Computed values

We ran LDA+SOC on UIrSi [Pnma] (+1.5% biaxial strain in the (001) plane) and found that its mean density of states in a window of roughly ±0.4 eV centred on E_F is 1.830 states/eV per atom, its max. atomic spin moment m_s is 0.523 μ_B and its magnitude of the largest atomic orbital magnetic moment is 0.593 μ_B.
When WSnS4 [Cm] is calculated with r2SCAN+rVV10 (remark: doubtful: it includes the strain energy of another functional's geometry), the formation enthalpy is -0.42 eV/atom.
When AgBSi4N4 [P-43m] is calculated with DFT (r2SCAN), the electron band mass is 0.49 mₑ.
Experimentally, RbAuF4 (I4/mcm) at ambient pressure has a volume of 18.86 Å³/atom (diffraction). We ran MACE-MPA-0 (machine-learned potential) on rubidium tetrafluoroaurate(III) [P4/mmm, tetragonal] (5 GPa) and found that its volume is 18.2 Å³ per atom.
We ran HSE06@PBE on Cs2SnF6 [Fm-3m] (on the lattice of Cs2GeF6) and found that its computed E_g^dir is 8.123 eV.
When LaRuC2 [P41] is calculated with BLYP, the computed band gap E_g is 0.00 eV.
When WSi7C8 [P3m1, trigonal] is calculated with PET-OMat-S (machine-learned potential), the elastic constant C44 is 108.6 GPa, the Poisson's ratio ν_H in the Hill approximation is 0.226, the longitudinal wave velocity of the polycrystalline aggregate is 9.353 km s⁻¹, the transverse sound velocity v_t of the polycrystalline aggregate is 5.564 km s⁻¹ and the Debye temperature (elastic) is 830.0 K.
We ran hybrid DFT (HSE06) on Y2CoCu [P4/mmm, tetragonal] (remark: not the ground state; doubtful) and found that its bulk modulus B_0 is 63 GPa.
When CClF3 [Cmc21] is calculated with rVV10, the volume is 15.5 Å³ per atom.
We ran HSE06+D3 on C10H6Br2N2O4 [P-1, triclinic] and found that its a is 5.158 Å, its cell parameter along the b axis is 5.867 Å, its c-axis length is 10.52 Å, its mass per unit volume is 2.054 g/cm³, its avg. NN distance r_NN is 1.223 Å and its minimum first-shell distance around O is 1.018 Å.
When Ti2CoNi [I4/mmm, tetragonal] is calculated with DFT (r2SCAN), the formation enthalpy is -0.15 eV/atom.
When distrontium stannate [P2_1/c, monoclinic] is calculated with MACE-MPA-0 (machine-learned potential), the formation enthalpy is -2.46 eV/atom.
When PbZn4S3Se2 [Imm2] is calculated with DFT (r2SCAN) (remark: doubtful), the harmonic mean of the directional hole effective masses is 0.403 mₑ.
We ran PBEsol+DMFT on Ta5Mn [Cmmm, orthorhombic] ((001) in-plane biaxial strain of -4.5%) and found that its long-time d-shell moment in the paramagnet (maximum over sites) is 0.352 μ_B, its maximum short-time (τ = 0) d-shell moment is 1.966 μ_B and its quasiparticle mass enhancement is 1.107.
When CaIn2GeO6 [R-3, rhombohedral] is calculated with DFT (r2SCAN), the formation enthalpy is -2.12 eV/atom.
We ran r2SCAN+rVV10 on ordered Sn0.5Si4.5C [P3m1, trigonal] and found that its formation enthalpy is 0.65 eV/atom.
Measurements on ZrC (Fm-3m) find a shear modulus of 162 GPa, a Young's modulus of 407 GPa (single crystal), a C11 of 472 GPa (single crystal, 298 K, carbon-deficient, ZrC0.89 to ZrC0.94), a C12 of 98.7 GPa (rock salt, single crystal), a C44 of 159.3 GPa (single crystal, 298 K, carbon-deficient, ZrC0.89 to ZrC0.94) and a Poisson's ratio of 0.19 (298 K). When rock-salt ZrC [Fm-3m] is calculated with MACE-MPA-0 (machine-learned potential), the modulus of rigidity (Hill average) is 187.9 GPa, the Young's modulus (Voigt–Reuss–Hill average) is 459.8 GPa, the elastic constant C11 is 528.4 GPa, the elastic constant C12 is 151.7 GPa, the elastic constant C44 is 187.6 GPa and the Poisson's ratio ν_H in the Hill approximation is 0.224.
When Ca2MgCu2 [Immm, orthorhombic] is calculated with DFT (LDA), the mean density of states in a window of roughly ±0.2 eV centred on E_F is 0.605 states/eV per atom.
When Pd3In2 [P-3m1, trigonal] is calculated with DFT (LDA), the mean density of states in a window of roughly ±0.2 eV centred on E_F is 0.488 states/eV per atom.
We ran MACE-MPA-0 (machine-learned potential) on MgY2GaO [P4/mmm, tetragonal] and found that its volume is 19.2 Å³ per atom.
We ran HISS on Ni7Ge [P-6m2, hexagonal] ((0001) in-plane biaxial strain of +3.6%) and found that its volume is 12.7 Å³ per atom.
We ran r2SCAN+D3(BJ) on VMo3S7Se [Cm] and found that its avg. NN distance at the V site (6 neighbors) is 2.350 Å.
When NaMgYI6 [P312, trigonal] (keeping the NaMgBiI6 lattice) is calculated with SevenNet-l3i5+D3(BJ) (machine-learned potential), the modulus of rigidity (Hill average) is 7.39 GPa, the Young's modulus (Voigt–Reuss–Hill average) is 19.63 GPa, the elastic constant C11 is 32.17 GPa, the elastic constant C12 is 16.39 GPa, the elastic constant C13 is 12.76 GPa and the elastic constant C33 is 25.56 GPa.
We ran PET-OMat-S (machine-learned potential) on CuCr4AlSe8 [F-43m, cubic] (uniaxial strain ∥ [110]: +2%, transverse dimensions constant) and found that its strain energy per atom is 2.964 meV/atom and its uniaxial stress (tension positive) is 2.250 GPa.
When Ba2SrCu3As3 [R32] (+0.5% uniaxial strain along [11-20]) is calculated with PET-OMat-S (machine-learned potential), the strain energy per atom is 0.208 meV/atom and the uniaxial stress (tension positive) is 0.514 GPa.
When VCo4Al3 [P4/mmm, tetragonal] is calculated with DFT (PBEsol), the mean density of states in a window of roughly ±0.2 eV centred on E_F is 0.703 states/eV per atom, the spin polarization near E_F is 46.71 % and the max. atomic spin moment m_s is 0.633 μ_B.
When C10H6P4O4 [Fmmm, orthorhombic] is calculated with v2-sregTM, the computed band gap E_g is 0.35 eV.
We ran DFT (r2SCAN) on SrBi2O6 [P-31m, trigonal] (5 GPa) and found that its electron band mass is 0.40 mₑ.
When MgAl [C2/m] (on the lattice of MgGa) is calculated with hybrid DFT (HSE06) (remark: doubtful), the mean magnitude of the group velocity on the Fermi surface is 11.18 10⁵ m/s.
We ran r2SCAN+D3(BJ) on TiZr2Se3Te2S [Cm, monoclinic] and found that its formation enthalpy is -1.34 eV/atom.
When NaRuS2 [P-3m1, trigonal] is calculated with DFT (PBEsol), the bulk modulus B_0 is 73 GPa.
When HgCd2SSe2 [Cm, monoclinic] is calculated with TASK, the harmonic mean of the directional hole effective masses is 0.295 mₑ.